| Compound | Symmetry | Theory | Volume per atom [A^3/atom] | experiment |
|---|---|---|---|---|
| In₃Cr₂Cl₇ | C2/m, no. 12 | r²SCAN+U+rVV10 | 25.0 | - |
| Pb(SeO₃)₂ | P2₁/c, no. 14 | r2SCAN | 16.2 | - |
| Ni5Pt2Cu | I4/mmm | r2SCAN | 12.0 | - |
| ZrFe6Ge6 | P6/mmm | r2SCAN | 13.9 | volume 13.59 Å³/atom (diffraction) |
| Sc₈GeAs₅ | I4̄, no. 82 | r2SCAN | 19.6 | - |
| Zr₄CSb₂N | P3̄m1, no. 164 | r2SCAN | 17.8 | - |
| C₉H₁₁MnN₉O₂ | C2/c, no. 15 | r²SCAN+rVV10 | 9.6 | - |
| YNiZnGa₂ | I4̄m2, no. 119 | r2SCAN | 17.0 | - |
| Rb₂Ag₂VTe₄ | C222, no. 21 | r²SCAN+rVV10 | 33.1 | - |
| Na₂MnSiO₄(CO₃) | P2₁/m, no. 11 | r²SCAN+U | 12.1 | - |
| ScTaCoRu | P4mm, no. 99 | r2SCAN | 15.6 | - |
| ScZrSi₂ | Amm2, no. 38 | r2SCAN | 17.8 | - |
| Sr₂HfNbO₆ | C2/m, no. 12 | r2SCAN | 13.4 | - |
| LaYIn₄ | F4̄3m, no. 216 | r2SCAN | 26.3 | - |
| CaPt₂Bi₂ | P2₁/m, no. 11 | r²SCAN+rVV10 | 24.5 | - |
| AgAlSnSe₄ | Imma, no. 74 | r2SCAN | 24.1 | - |